When Ba2GaNbO6 [No. 225] (biaxially strained by -1.5% in the (111) plane) is calculated with optB88-vdW, the strain energy is 6.960 meV/atom and the direction-averaged in-plane stress σip (positive for tension) is -5.374 GPa.

We ran r²SCAN+D3(BJ) on TeSe2 [No. 166] and found that its energy relative to the C2 phase is 18.98 meV/atom.

We ran r²SCAN+rVV10 on KSnBrI2 [No. 11] and found that its calculated direct gap Eg,dir is 2.685 eV.

When Ba2RuTlO6 [No. 225] is calculated with DFT (PBEsol) (remark: not the ground state; without LO-TO splitting), the highest-frequency Γ mode without LO–TO splitting is 719 cm^-1.

We ran DFT (LDA) on Ba2AlTaO6 (barium aluminum tantalate) [No. 225] and found that its calculated direct gap Eg,dir is 3.562 eV.

We ran vdW-DF-cx on Ba2ScTaO6 [No. 123] (remark: doubtful: it includes the strain energy of another functional's geometry) and found that its E_form is -3.54 eV per atom.

We ran r²SCAN+D3(BJ) on MgThBr6 [No. 162] and found that its hole eff. mass (directional harmonic avg.) is 1.762 m₀ and its highest Gamma-point phonon wavenumber of the calculated cell is 298.8 cm^-1.

We ran SOGGA11 on BaRhAg2 [No. 160] and found that its volume per atom is 28.3 Å3/atom.

We ran DFT (r2SCAN) on ZrTiPt2Si2 [P-4m2] (-3% biaxial strain in the (001) plane) and found that its volume per atom is 17.5 Å3/atom.

We ran DFT (r2SCAN) on Cd2PtAg [P4/mmm] and found that its DOS within ~0.2 eV of EF is 0.280 states/eV per atom, its direction-averaged Drude plasma frequency is 7.068 eV, its ħω_p,ab is 6.564 eV, its unscreened plasma frequency along c is 7.980 eV, its bulk resistivity × MFP, directional mean is 11.70 10⁻¹⁶ Ω m² and its ρλ figure of merit for basal-plane transport is 13.05 10⁻¹⁶ Ω m².

When In3GaTe2Se2 [Cm] is calculated with HSE06+D3(BJ), the electron band mass is 0.14 m₀.

When RhCo3Al4 [No. 123] is calculated with mBEEF, the DOS within ~0.2 eV of EF is 0.422 states/eV per atom.

When BaSr2O3 [No. 71] is calculated with hybrid DFT (HSE06), the theoretical density is 5.143 g/cm^3, the mean nearest-neighbour (NN) spacing is 2.489 Å, the unit cell dimension a is 3.727 Å, the b-axis lattice constant is 4.974 Å, the c is 12.56 Å and the ⟨d⟩ from the Sr site to its 5 NNs is 2.458 Å.

We ran DFT (r2SCAN) on RbKTl2Cu4Te4 [No. 12] and found that its incompressibility is 35 GPa.

We ran HLE17 on SbScO3 [No. 160] and found that its calculated Eg is 4.16 eV.

We ran AM05 on Al3B2P5 [Imm2] and found that its volume per atom is 16.5 Å3/atom.

We ran SOGGA on Rb2PtSe2 [No. 71] (biaxially strained by +2.4% in the (100) plane) and found that its volume per atom is 29.5 Å3/atom.

We ran PET-OMat-S (machine-learned potential) on HfZr2Cu [No. 123] (biaxially strained by -0.8% in the (001) plane) and found that its strain energy is 1.106 meV/atom and its direction-averaged in-plane stress σip (positive for tension) is -1.094 GPa.

We ran hybrid DFT (HSE06) on VCr3B8 [No. 191] and found that its E_form is -0.40 eV per atom.

We ran HLE17 on Fr2KTl3Cl6 [No. 38] and found that its calculated direct gap Eg,dir is 4.393 eV.

We ran MACE-MPA-0 (machine-learned potential) on Zn2SbTe [No. 38] and found that its incompressibility is 35 GPa.

When Sc2AsPSe6Te2 [P1] is calculated with vdW-DF-cx (remark: doubtful: it includes the strain energy of another functional's geometry), the E_form is -0.51 eV per atom.

We ran DFT (PBEsol) on NaCaLaF6 [No. 143] and found that its calculated direct gap Eg,dir is 6.726 eV.

We ran DFT (r2SCAN) on LN-type zinc metastannate ([1-100] axis strained uniaxially by +4.5%) and found that its unit cell dimension a is 5.428 Å, its c is 13.85 Å, its theoretical density is 6.753 g/cm^3, its mean nearest-neighbour (NN) spacing is 2.007 Å, its min. Sn–1NN distance is 2.026 Å and its longest Sn–X distance (X = first-shell neighbor) is 2.145 Å. In experiments on unstrained ZnSnO3 (R3c), a = 5.262, c = 14.003 Å (powder).